Simulation summary

At the PW91 level, scheelite-type HfSiO4 (space group I41/a) shows a V/N of 9.9 Å³ per atom. Measurements on HfSiO4 (I41/amd) find a volume of 10.73 Å³/atom (diffraction).
According to PET-MAD-S 1.6 (machine-learned potential), monoclinic WP$_2$ (+2.4% axial strain in the [001] direction) has an energy difference ΔE with respect to the unstrained lattice of 6.611 meV atom⁻¹ and a uniaxial normal stress (compression negative) of 6.081 GPa.
At the RPBE level, Cr$_2$CoGa (space group Fm$\bar{3}$m) shows a V/N of 13.2 Å³ per atom.
According to DFT (PBE), Cd2Hg2S3Te (space group P3m1) (remark: doubtful) has a G$_{Hill}$ of 11.94 GPa, a VRH-averaged elastic modulus E of 32.92 GPa, a C11 of 60.32 GPa, a C12 of 43.80 GPa, a C13 of 30.40 GPa and a C33 of 77.62 GPa.